According to HSE06, Na incorporated on the Rb sublattice in RbH3O2 in Cmc21 (1 out of 6) has a unit-cell parameter a of 4.116 angstrom, a b lattice parameter of 11.43 angstrom, a unit-cell parameter c of 5.871 angstrom, an average distance from the impurity site to the 22 nearest atoms of 2.983 angstrom and a relative variation of the volume per atom of -3.323 %. According to r2SCAN, Lu incorporated on the Sc sublattice (next to 6 Ag, 2 Bi and 6 Sc) in BiAg5Sc6 in C2/m (1 out of 12) has a unit-cell parameter a of 8.482 angstrom, a b lattice parameter of 14.82 angstrom, a unit-cell parameter c of 4.906 angstrom, an average distance from the impurity site to the 14 nearest atoms of 3.259 angstrom and a relative variation of the volume per atom of 0.970 %. At the r2SCAN level, Ta incorporated on the Sc sublattice in In3Zr2Sc in Cmmm (1 out of 6) shows a unit-cell parameter a of 4.418 angstrom, a b lattice parameter of 13.31 angstrom, a unit-cell parameter c of 4.446 angstrom, an average distance from the impurity site to the 12 nearest atoms of 3.092 angstrom and a relative variation of the volume per atom of -0.847 %. According to PBEsol, GaInAsSb in P3m1 has a unit-cell parameter a of 4.301 angstrom, a unit-cell parameter c of 7.090 angstrom, a ρ_calc of 5.574 g/cm³, a mean nearest-neighbour (NN) spacing of 2.553 angstrom and a min. internuclear distance of 2.465 angstrom. According to r2SCAN, Zn incorporated on the Co sublattice (site 1 of 6) in PdCo in P3m1 (Zn doping level: 16.7%) has a unit-cell parameter a of 2.681 angstrom, a unit-cell parameter c of 25.61 angstrom, an average distance from the impurity site to the 12 nearest atoms of 2.648 angstrom and a relative variation of the volume per atom of 1.714 %. According to r2SCAN, Zn incorporated on the Ga sublattice (site 2 of 5) in Ga5In3N4As4 in P3m1 (Zn doping level: 20%) has a unit-cell parameter a of 3.654 angstrom, a unit-cell parameter c of 25.28 angstrom, an average distance from the impurity site to the 3 nearest atoms of 2.153 angstrom and a relative variation of the volume per atom of -0.697 %. At the r2SCAN level, Si substituting for Ga in NaGaTe2 in I-42d (1 in 8) shows a unit-cell parameter a of 7.160 angstrom, a unit-cell parameter c of 10.62 angstrom, an average distance from the impurity site to the 4 nearest atoms of 2.660 angstrom and a relative variation of the volume per atom of 0.599 %. At the r2SCAN level, Si incorporated on the Pd sublattice (site 2 of 2) in TiAl3-type InPd3 in I4/mmm (1 out of 24) shows a unit-cell parameter a of 4.089 angstrom, a unit-cell parameter c of 7.669 angstrom, an average distance from the impurity site to the 12 nearest atoms of 2.769 angstrom and a relative variation of the volume per atom of 0.293 %. At the HSE06 level, AlCsTe2 in I4/mcm shows a unit-cell parameter a of 9.239 angstrom, a unit-cell parameter c of 7.153 angstrom, a ρ_calc of 4.515 g/cm³, a mean nearest-neighbour (NN) spacing of 2.886 angstrom and a min. internuclear distance of 2.655 angstrom. At the r2SCAN level, Sr2TcO4 in I4/mmm shows a unit-cell parameter a of 3.850 angstrom, a unit-cell parameter c of 12.95 angstrom, a ρ_calc of 5.835 g/cm³, a mean nearest-neighbour (NN) spacing of 2.124 angstrom and a min. internuclear distance of 1.925 angstrom. Measurements on it find a = 3.902, c = 12.72 Å (X-ray powder diffraction). According to r2SCAN, Zr substituting for V in MgV2Ga4 in I4/mmm (1 in 8) (remark: doubtful: the cells may be in different spin or electronic states, so their differences needn't come from the stated change) has a unit-cell parameter a of 6.520 angstrom, a unit-cell parameter c of 5.384 angstrom, an average distance from the impurity site to the 10 nearest atoms of 2.786 angstrom and a relative variation of the volume per atom of 6.216 %. At the r2SCAN level, S incorporated on the O sublattice in rutile tungsten dioxide (S doping level: 25%) shows a unit-cell parameter a of 5.195 angstrom, a unit-cell parameter c of 2.815 angstrom, an average distance from the impurity site to the 3 nearest atoms of 2.309 angstrom and a relative variation of the volume per atom of 14.70 %. According to r2SCAN, Nb incorporated on the Ta sublattice (site 1 of 2) in MoTa2Zr2C5 in Cm (1 out of 6) has a unit-cell parameter a of 5.560 angstrom, a b lattice parameter of 3.211 angstrom, a unit-cell parameter c of 13.20 angstrom, an average distance from the impurity site to the 6 nearest atoms of 2.262 angstrom and a relative variation of the volume per atom of 0.093 %. According to r2SCAN, Ir incorporated on the Co sublattice (site 2 of 2) in NiCo4Si10 in I4/mmm (Ir doping level: 25%) has a unit-cell parameter a of 3.777 angstrom, a unit-cell parameter c of 27.48 angstrom, an average distance from the impurity site to the 8 nearest atoms of 2.458 angstrom and a relative variation of the volume per atom of 3.990 %. At the PBEsol level, BiInMg2 in Pmmn shows a unit-cell parameter a of 5.323 angstrom, a b lattice parameter of 7.012 angstrom, a unit-cell parameter c of 5.303 angstrom, a ρ_calc of 6.248 g/cm³, a mean nearest-neighbour (NN) spacing of 3.149 angstrom and a min. internuclear distance of 3.138 angstrom. At the r²SCAN+D3(BJ) level, Hf4S3Se4Te in P3m1 shows a unit-cell parameter a of 3.727 angstrom and a unit-cell parameter c of 24.69 angstrom. At the r2SCAN level, Sn4AuPd2 in R-3m shows a unit-cell parameter a of 4.369 angstrom, a unit-cell parameter c of 27.89 angstrom, a ρ_calc of 9.559 g/cm³, a mean nearest-neighbour (NN) spacing of 2.754 angstrom and a min. internuclear distance of 2.701 angstrom. At the r2SCAN level, Pd12ZrSc3 in P4/mmm shows a unit-cell parameter a of 3.981 angstrom and a unit-cell parameter c of 15.91 angstrom. At the r2SCAN level, ordered Ge3.5Si2.5C in R3m shows a unit-cell parameter a of 3.738 angstrom and a unit-cell parameter c of 64.77 angstrom. At the r2SCAN level, ordered Ta2Ge0.5Si0.5 in P4/mcc shows a unit-cell parameter a of 6.190 angstrom, a unit-cell parameter c of 5.128 angstrom, a ρ_calc of 13.94 g/cm³, a mean nearest-neighbour (NN) spacing of 2.592 angstrom and a min. internuclear distance of 2.564 angstrom. According to r²SCAN+D3(BJ), Sb incorporated on the S sublattice in SnSSe in P63mc (1 out of 8) has a unit-cell parameter a of 3.761 angstrom, a unit-cell parameter c of 12.29 angstrom, an average distance from the impurity site to the 3 nearest atoms of 2.902 angstrom and a relative variation of the volume per atom of 2.116 %. According to r2SCAN, GaIn4P2Sb3 in Cm has a unit-cell parameter a of 7.576 angstrom, a b lattice parameter of 4.411 angstrom, a unit-cell parameter c of 18.17 angstrom, a ρ_calc of 5.280 g/cm³, a mean nearest-neighbour (NN) spacing of 2.622 angstrom and an avg. distance from P to its 4 NNs of 2.621 angstrom. According to r2SCAN, Sr4Au2N in I4/mmm has a unit-cell parameter a of 5.107 angstrom, a unit-cell parameter c of 15.82 angstrom, a ρ_calc of 6.103 g/cm³, a mean nearest-neighbour (NN) spacing of 2.751 angstrom and a min. internuclear distance of 2.553 angstrom. At the PBEsol level, ordered Fe5Ga0.5Al2.5 in C2 shows a unit-cell parameter a of 10.22 angstrom, a b lattice parameter of 9.123 angstrom and a unit-cell parameter c of 4.609 angstrom.